MACE-MPA-0+D3(BJ) (machine-learned potential) predicts that C5N4 in R3c, #161 (at 2 GPa) has a volume of 13 Å³ per atom.
r2SCAN+D3(BJ) gives ordered Mg0.2Hg0.8Te in I-4m2, #119 a volume of 35 Å³ per atom.
HSE gives ordered Cd0.2Hg0.8Se0.6Te0.4 in Imm2, #44 a volume of 32 Å³ per atom.
N12 gives TiPtAu in P4/nmm a volume of 16 Å³ per atom.
r²SCAN predicts that CrN in P-6m2, #187 has a volume of 8 Å³ per atom. Experimentally, CrN (Fm-3m) has a volume of 8.92 Å³/atom (diffraction).
r²SCAN gives Cs2K2ZnP2 in R-3m, #166 a volume of 39 Å³ per atom.
PET-MAD-S 1.6 (machine-learned potential) predicts that Pb4CdTe2Se3 in Cm, #8 has a volume of 31 Å³ per atom.
DFT-LDA predicts that ordered Cs0.2Na0.8H in C2/m, #12 has a volume of 16 Å³ per atom.
DFT-LDA gives Ba2Y2LiAg3 in I4mm, #107 (under uniaxial strain of -1.5% in the [001] direction) a volume of 26 Å³ per atom.
DFT-LDA gives Sn2TiS3Se3 in P3m1, #156 (at 0.5 GPa) a volume of 21 Å³ per atom.
PET-OMat-S+D3(BJ) (machine-learned potential) gives CaFeOS in P21, #4 ((100) plane strained biaxially by +2.4%) a volume of 19 Å³ per atom. In experiments on unstrained CaFeOS (P63mc), the volume is 17.29 Å³/atom (293 K, diffraction).
WC predicts that FeGa2Si in P63/mmc, #194 ((0001) plane strained biaxially by -2.4%) has a volume of 13 Å³ per atom.
PET-OMat-S (machine-learned potential) predicts that BaNi3 in R-3m, #166 (under uniaxial strain of -1% in the [0001] direction) has a volume of 20 Å³ per atom.
HSE gives NbNiSi in P63mc, #186 a volume of 14 Å³ per atom.
DFT-LDA predicts that In2SbBi in I-42d, #122 has a volume of 35 Å³ per atom.
SevenNet-0 (machine-learned potential) predicts that spinel MgV2O4 (under uniaxial strain of +0.8% in the [001] direction) (remark: not the ground state) has a volume of 11 Å³ per atom. In the lab, unstrained MgV2O4 (Fd-3m) shows a volume of 10.66 Å³/atom (diffraction).
BEEF-vdW gives LaLiSTe in R-3m, #166 ((10-10) plane strained biaxially by +1.5%) a volume of 29 Å³ per atom.
HSE gives ordered BeZn0.5Hg0.5S2 in P-42m, #111 ((001) plane strained biaxially by +1%) a volume of 18 Å³ per atom.
GGA-PBEsol gives Ba2SrPbTeS3 in Pm a volume of 31 Å³ per atom.
DFT-LDA predicts that W3Se2Te4 in P3m1, #156 has a volume of 23 Å³ per atom.
BLYP predicts that PbTiO3 in C2/m, #12 has a volume of 15 Å³ per atom. Experiment gives PbTiO3 (P4mm) a volume of 12.68 Å³/atom (298 K, diffraction).
HSE predicts that ordered Cs0.5K0.5MgSb0.25As0.75 in I4mm, #107 ((001) plane strained biaxially by +1.5%) has a volume of 32 Å³ per atom.
MACE-MPA-0 (machine-learned potential) gives WCo in Pmma, #51 a volume of 13 Å³ per atom.
PET-OMat-S (machine-learned potential) predicts that Au4SnSb in P4/mmm, #123 has a volume of 21 Å³ per atom.
r²SCAN gives Li2CdI4 in Cmmm, #65 a volume of 32 Å³ per atom.
SOGGA11 predicts that FeSi-type RuSi (under uniaxial strain of +1% in the [110] direction) has a volume of 14 Å³ per atom.
r²SCAN predicts that BaCaTiSnO6 in F-43m, #216 has a volume of 13 Å³ per atom.
GGA-PBEsol gives Na2HgSe2 in I4/mmm, #139 a volume of 29 Å³ per atom.
rVV10 predicts that NbReS3Se in P3m1, #156 has a volume of 20 Å³ per atom.
vdW-DF3-opt1 predicts that BSi2P in I-42d, #122 has a volume of 15 Å³ per atom.
SevenNet-0 (machine-learned potential) gives NaN3 in R-3m, #166 a volume of 15 Å³ per atom.
TM predicts that CsCl-type PdLi in Pm-3m, #221 has a volume of 13 Å³ per atom. As measured, it has a volume of 13.31 Å³/atom (diffraction).